- Ba2Ga3Ge (space group P6/mmm): GGA-PBEsol density of states within about 0.4 eV of the Fermi level 0.509 states/eV per atom, shear modulus (Hill average) 34.84 GPa, Young's modulus (Hill average) 82.65 GPa, elastic constant C11 100.3 GPa, elastic constant C12 22.62 GPa, elastic constant C13 19.35 GPa
- B2 ruthenium aluminide (space group Pm-3m, no. 221), Re dopant on an Al site, substitution level 1/16: MS-B86bl density of states within about 0.4 eV of the Fermi level 0.666 states/eV per atom
- boron disulfide (space group P21/c, no. 14), Ge dopant on a B site (site 2 of 2), substitution level 1/8: PBEsol+D3 (remark: doubtful: it includes the strain energy of another functional's geometry) substitution energy 1.28 eV
- CdSb6S8I4 (space group P-1, no. 2), neutral Cd antisite on the I site (3-fold site), 38-atom simulation cell, with respect to the elemental phases: GGA-PBEsol formation energy 2.17 eV
- (100) Rh4Ir5 surface (space group I4/mmm, no. 139), 12.1 Å thick film: r²SCAN surface energy 2.79 J/m²
- Tl3Sr, (111) thin film, roughly 8 angstroms thick: HSEsol calculated band gap 0.00 eV
- ErGa (space group Cmcm): r²SCAN calculated band gap 0.00 eV
- ordered Si0.5Sn0.5 (space group Imm2, no. 44), neutral Sn vacancy (site 3 of 5), 30-atom supercell, Sn-rich conditions: vdW-DF3-opt2 (remark: doubtful: it includes the strain energy of another functional's geometry) formation energy 1.84 eV
- HgAg2GeS2Te2 (space group Fmm2, no. 42): HSE06 (remark: doubtful) calculated smallest direct gap 0.476 eV
- VNaCs2I6 (space group P-3m1, no. 164), neutral Ar in an interstitial position, 30-atom host supercell: r²SCAN (remark: doubtful: the cells may be in different spin or electronic states, so their differences needn't come from the stated change) density of states within about 0.4 eV of the Fermi level 0.109 states/eV per atom
- (010) NiVGe surface (space group P21/m, no. 11), 8.1 Å thick film: r2SCAN+rVV10 surface energy 2.39 J/m²
- Ag2BeSiS4 (space group I-4, no. 82), In dopant on a Si site, substitution level 1/5: HSE06 (remark: doubtful: it includes the strain energy of another functional's geometry) substitution energy 1.90 eV
- Ti2MoGe2Si4 (space group C222), Ga substituting for Ge, 1 in 8: BEEF-vdW density of states within about 0.4 eV of the Fermi level 0.338 states/eV per atom
- AgS2 (space group P2/c, no. 13), neutral O in an interstitial position, 24-atom host supercell: r²SCAN largest shift of a host atom 0.178 Å
- Ca2ZnSn (space group P4/mmm), neutral Ca vacancy, 32-atom cell: vdW-DF2 density of states within about 0.4 eV of the Fermi level 0.418 states/eV per atom
- Sr3Zn3Ga (space group P-1), (010) surface, 11.1 Å film: r²SCAN calculated band gap 0.00 eV
- Bi2AuY (space group C2/m, no. 12), neutral Bi vacancy (12-fold site), 32-atom host supercell: GGA-PBEsol density of states within about 0.4 eV of the Fermi level 0.430 states/eV per atom
- Al4InSc3N8 (space group Pm, no. 6), neutral Al vacancy (site 3 of 4), 48-atom simulation cell, with respect to the elemental phases: LDA (remark: doubtful: it includes the strain energy of another functional's geometry) formation energy 9.33 eV
- TiWCo4Ru2Al4 (space group Pmm2): PET-OMat-S (machine-learned potential) volume 12.9 Å³ per atom
- HgZn2S3 (space group R3m): GGA-PBEsol elastic Debye temperature 258.9 K
- Sc5GeS5, (100) thin film, thickness t ≈ 11 Å (ordered-cell indices), In substitution at the outermost Sc sites: HSE06 (remark: doubtful) work function 5.34 eV
- ScGeBiTe4 (space group R3m, no. 160): rev-vdW-DF2 lattice constant a 4.243 Å, lattice constant c 41.14 Å, density 6.500 g/cm³, mean distance to the nearest neighbour 2.958 Å, mean spacing of the layers 13.71 Å
- magnesia (space group Fm-3m, no. 225), Ag dopant on a Mg site, substitution level 1/16: B1WC calculated widest gap near the Fermi level 3.598 eV, calculated gap between filled and empty levels 0.000 eV, net spin moment of the cell 1 μB, largest spin moment on one atom 0.418 μB [experiment: undoped MgO (Fm-3m): band gap = 7.8 eV]
- Ga2Au2Sr (space group Cmme, no. 67), Ge dopant on a Ga site (5-fold site), substitution level 1/12: GGA-PBEsol substitution energy 0.11 eV
- Pd7Rh (space group Fm-3m, no. 225): HSE06 density of states within about 0.4 eV of the Fermi level 1.195 states/eV per atom
- L12 PdCu3 (space group Pm-3m): HSE06 (remark: doubtful: it includes the strain energy of another functional's geometry) formation energy -0.16 eV per atom
- CuAlSTe (space group Cc), (010) surface, 4.0 Å film: GGA-PBEsol electron affinity 3.37 eV
- Al3Ga3As2Sb4 (space group P3m1, no. 156): r²SCAN lattice constant a 4.239 Å, lattice constant c 20.96 Å
- (100) TiNi surface (space group Pnma, no. 62), 10.2 Å thick film: r2SCAN+rVV10 work function 3.30 eV
- Ni3GeSi (space group P-6m2, no. 187): HSE06 (remark: doubtful: it includes the strain energy of another functional's geometry) formation energy -0.38 eV per atom
- Ni2ZrGe3 (space group I4/mmm, no. 139), Si dopant on a Ge site (7-fold site), substitution level 1/12: BEEF-vdW (remark: doubtful: it includes the strain energy of another functional's geometry) substitution energy -0.30 eV
- (10-11) yttrium scandate surface (space group R-3, no. 148), 4.5 Å thick film: r2SCAN+D3(BJ)-ATM electron affinity 1.00 eV